Compound & Space group & Case & experiment & Functional & Remark & Result \\
\hline
Ti4C3Sn & R-3m & - & - & DFT-PBEsol & - & formation energy from the elements -0.9 eV per atom \\
Hf₅AlC₂ & P6̄m2 & - & - & MN12-SX & - & D(E) averaged from about 0.2 eV below to about 0.2 eV above EF 0.253 states/eV per atom \\
Ca₃PBrCl₂ & P4/mmm & - & - & DFT-HSE06 & - & calculated bandgap energy 2.7 eV \\
La₂Y₃LuO₉ & P3m1 & (101̄0)-plane biaxial strain: +1.6%, cell clamped out of plane & - & DFT-HSE06 & - & calculated lowest direct band-gap energy E_dir 5.579 eV; ΔE vs. the undeformed cell 6.056 meV/atom; direction-averaged in-plane stress σip (positive for tension) 4.335 GPa \\
Ge₃PbC₄ & Pm & - & - & v2-sregTM & - & D(E) averaged from about 0.2 eV below to about 0.2 eV above EF 0.266 states/eV per atom \\
K2AlGaSe4 & C2 & C2 order with 33% unlike pairs & - & AM05 & doubtful: it includes the strain energy of another functional's geometry & formation energy from the elements -1.1 eV per atom \\
Fe2Sn & P-3m1 & - & Fe2Sn (P63/mmc): volume = 13.45 Å³/atom (diffraction) & DFT-PBEsol & - & mean atomic volume 14 Å³/atom \\
Sc₃YN₂ & P6₃/mmc & under 8 GPa & - & DFT-PBEsol & - & D(E) averaged from about 0.4 eV below to about 0.4 eV above EF 0.658 states/eV per atom \\
Fe₄Ni & I4/m & - & - & SevenNet-l3i5 (machine-learned potential) & - & elastic stiffness coefficient c44 76.44 GPa; Voigt-Reuss-Hill Poisson ratio ν_VRH 0.307; longitudinal sound velocity vl (polycrystalline) 4.705 km/s; vt (polycrystal) 2.484 km/s; Debye temperature (elastic) 363.9 K \\
MgZnO₂ & R3̄m & - & Mg0.5Zn0.5O (alloy): band gap = 4.5 eV (film, metastable solid solution) & GW (G₀W₀@PBE) & - & calculated bandgap energy 4.5 eV \\
Zr₃Pt₂NiSi₃ & P3m1 & cell parameters taken from Ti₃Pt₂NiSi₃ & - & DD-RSH-CAM & - & calculated bandgap energy 1.2 eV \\
CuGa₂S₄ & P3̄m1 & cell parameters taken from CrGa₂S₄ & - & DFT-HSE06 & - & D(E) averaged from about 0.2 eV below to about 0.2 eV above EF 0.357 states/eV per atom \\
SrMgBi4O8 & Cm & - & - & MACE-MPA-0+D3(BJ) (machine-learned potential) & - & formation energy from the elements -1.8 eV per atom \\
C₇H₅BrO₂ & P2₁ & - & - & r2SCAN+D3(BJ) & - & length of lattice vector a 3.850 Å; length of lattice vector b 5.989 Å; lattice constant c 14.08 Å; density 2.056 g/cm^3; ⟨dNN⟩ 1.185 Å; β (conventional cell) 90.31 ° \\
SrPbCr₂O₈ & I4̄m2 & cell parameters taken from SrCaCr₂O₈ & - & HSE06+BSE & - & lowest direct exciton binding energy 1.643 eV; lowest dipole-allowed exciton energy 2.485 eV \\
UNiSb₂ & P4/nmm & - & - & DFT-r2SCAN & not the ground state; doubtful & formation energy from the elements -0.5 eV per atom \\
Freon 13 (CClF₃) & Cmc2₁ & - & - & BEEF-vdW & - & formation energy from the elements -1.5 eV per atom \\
Cu₉In₂Ge & P4/mmm & +2% isotropic strain within the (110) plane & - & DFT-PBEsol & - & calculated bandgap energy 0.0 eV \\
Mg5SSe4 & Immm & - & - & DFT-PBEsol & - & hole effective mass (harmonic mean over directions) 0.565 m_e; Hill-averaged shear modulus GH 46.21 GPa; polycrystalline Young's modulus (Hill) 112.9 GPa; Voigt-Reuss-Hill Poisson ratio ν_VRH 0.222; longitudinal sound velocity vl (polycrystalline) 5.707 km/s \\
DyPdAl₂ & Cmcm & - & - & DFT-r2SCAN & - & calculated bandgap energy 0.0 eV \\
wolframite-type nickel tungsten oxide & - & uniaxially strained by +4.5% along [010] & unstrained NiWO4 (P2/c): ordered moment = 2.25 μB (single crystal, for Ni, single-crystal neutron diffraction) & B1WC & - & maximum spin magnetic moment on a single atom 1.693 μ_B \\
RhCo₃Ni₂Ga₆ & I4/mmm & cell parameters taken from RhCo₃Ni₂Al₆ & - & DFT-HSE06 & - & D(E) averaged from about 0.4 eV below to about 0.4 eV above EF 0.210 states/eV per atom; spin polarization near the Fermi level 3.76 % \\
BaPdF5 & Immm & - & - & DFT-r2SCAN & doubtful & lattice constant c 8.933 Å; Ba-site bond length averaged over the 6 nearest neighbours 2.577 Å \\
Nb₂Sn₃S₁₀ & C2/m & - & - & rVV10 & without LO-TO splitting & highest Γ-point phonon frequency 394 cm⁻¹ \\
C₂H₂N₄O₁₂ & P2₁/c & - & - & HSE06+D3(BJ) & - & calculated lowest direct band-gap energy E_dir 5.937 eV; hole effective mass (harmonic mean over directions) 3.542 m_e \\
B₄N₂PAs & Cm & - & - & DFT-r2SCAN & - & density 3.582 g/cm^3; ⟨dNN⟩ 1.612 Å; length of lattice vector a 11.98 Å; length of lattice vector b 2.666 Å; lattice constant c 5.247 Å; β (conventional cell) 101.6 ° \\
HfO & P-62m & -1% uniaxial strain along [11-20] & - & DFT-HSE06 & doubtful & calculated bandgap energy 0.4 eV \\
Ru4Ag2CuNi5 & Cm & Cm order with 22% unlike pairs & - & r2SCAN+rVV10 & - & D(E) averaged from about 0.4 eV below to about 0.4 eV above EF 0.837 states/eV per atom; spin polarization near the Fermi level -28.26 %; maximum spin magnetic moment on a single atom 1.710 μ_B \\
ZrZnPbAl & Pmmm & - & - & DFT (LDA) & - & mean atomic volume 19 Å³/atom \\
HfTiZr₄Si₄ & P4/m & +1% isotropic strain within the (001) plane & - & HSE03 & - & mean atomic volume 18 Å³/atom \\
Co₃Rh₅ & P4/mmm & - & - & GAM & - & net magnetic moment μ 1.4 μB/atom \\
Zr₆FeCd₅ & Immm & under 6 GPa & - & DFT-PBEsol & - & calculated bandgap energy 0.0 eV \\